Computed values

| compound | space group | case | theory | remark | result | observed |
|---|---|---|---|---|---|---|
| TaW | #166 | - | GGA-PBE | - | formation energy per atom -0.06 eV atom⁻¹ | - |
| cadmium(II) chloride (CdCl2) | - | isolated sheet, uniaxial strain of +1% in the sheet plane, transverse to the shortest primitive vector | DFT-LDA | - | electron affinity 4.31 eV | - |
| TiFe2Sn3Bi | #62 | - | GGA-PBE | - | maximum spin magnetic moment on a single atom 2.030 μ_B | - |
| W2Mo2Se5Te3 | #156 | uniaxial ε_[11-20] = -3%, ε_⊥ = 0 | rev-vdW-DF2 | - | nearest-neighbor distance averaged over all atoms 2.580 Å; shortest center-to-vertex distance in the Te coordination polyhedron 2.704 Å; longest Te–neighbour distance in the first coordination sphere 2.725 Å | - |
| Co3IrSi4 | #146 | - | MACE-MPA-0 (machine-learned potential) | - | bulk modulus B 252 GPa | - |
| RuCo2Al | #225 | - | GGA-PBEsol | - | frequency of the lowest Γ-point optical mode (negative values denote imaginary frequencies) 207.4 1/cm | - |
| rutile germania | - | - | HSE | - | calculated electronic band gap 3.30 eV | band gap 4.6 eV (rutile, single crystal, spectroscopic ellipsometry) |
| fcc nickel | - | - | GGA-PBEsol | - | volumetric mass density 9.387 g/cc; nearest-neighbor distance averaged over all atoms 2.449 Å; cell parameter a 3.463 Å; avg. NN distance at the Ni site (12 neighbors) 2.449 Å | density 8.9 g/cm³ (fibre), a = 3.52 Å |
| Ti3WSi4 | #6 | - | PET-OMAD-S (machine-learned potential) | - | formation energy per atom -0.68 eV atom⁻¹ | - |
| YScGa4N6 | #8 | - | DFT-LDA | - | calculated electronic band gap 2.69 eV | - |
| Cd2Hg2S3Se | #156 | under biaxial strain of -2% in the (10-10) plane | PET-OMat-S (machine-learned potential) | - | cell volume per atom 27.0 Å3/atom | - |
| β-sodium disulfide | - | +0.5% uniaxial deformation along [0001] | CHGNet 0.3.0 (machine-learned potential) | - | cell volume per atom 23.2 Å3/atom | unstrained NaS (R-3m): volume 26.23 Å³/atom (diffraction) |
| LaFe2GaSn2 | #11 | - | GGA-PBE | - | cell parameter a 6.658 Å; unit-cell edge length b 5.481 Å; unit-cell parameter c 6.687 Å; β (conventional cell) 103.3 degrees | - |
| Cd2ZnCl6 | #164 | +4.5% uniaxial deformation along [11-20] | PET-MAD-S 1.6+D3(BJ) (machine-learned potential) | - | cell volume per atom 23.8 Å3/atom | - |
| Cs3Cl2Br | P-6m2 | - | PBE+D3(BJ) | without LO-TO splitting | maximum zone-center phonon frequency (no LO-TO splitting) 150 1/cm | - |
| Nb2CN | #139 | - | GGA-PBE | - | volumetric mass density 7.965 g/cc; nearest-neighbor distance averaged over all atoms 2.210 Å; cell parameter a 4.443 Å; unit-cell parameter c 17.89 Å | - |
| magnesia (MgO) | #194 | - | PBE0@PBE | - | calculated electronic band gap 4.73 eV | MgO (rocksalt, Fm-3m): band gap 7.77 eV (300 K) |
| ordered Ga0.5Al0.5Bi | #115 | [100]–[001] shear strain: +1.5% | GGA-PBE | - | nearest-neighbor distance averaged over all atoms 2.785 Å; shortest center-to-vertex distance in the Al coordination polyhedron 2.783 Å; longest Al–neighbour distance in the first coordination sphere 2.796 Å | - |
| LiInSn2O6 | Pmm2 | - | r²SCAN | - | calculated minimum direct band gap 1.521 eV | - |
| Sn5Ge2Si5 | #156 | - | PET-OMat-S (machine-learned potential) | - | formation energy per atom 0.19 eV atom⁻¹ | - |
| monoclinic hafnia | - | under biaxial strain of -1.5% in the (100) plane | GW (G0W0 from PBE) | - | calculated electronic band gap 5.50 eV | unstrained HfO2 (monoclinic, P21/c): band gap 5.7 eV |
| In3Ga2PAs4 | Imm2 | +6.75% shear strain between [001] and [010] | DFT-LDA | doubtful: the gap is so narrow that the bands may be crossed or inverted | calculated minimum direct band gap 0.101 eV | - |
| SnCdSSe | - | isolated sheet, biaxial strain ε_∥ = +1.6% | DFT-LDA | without LO-TO splitting | maximum zone-center phonon frequency (no LO-TO splitting) 257 1/cm | - |
| WMo2ReS8 | #156 | - | PBE+D3(BJ) | - | DOS within ~0.4 eV of E_F 0.256 states/eV per atom | - |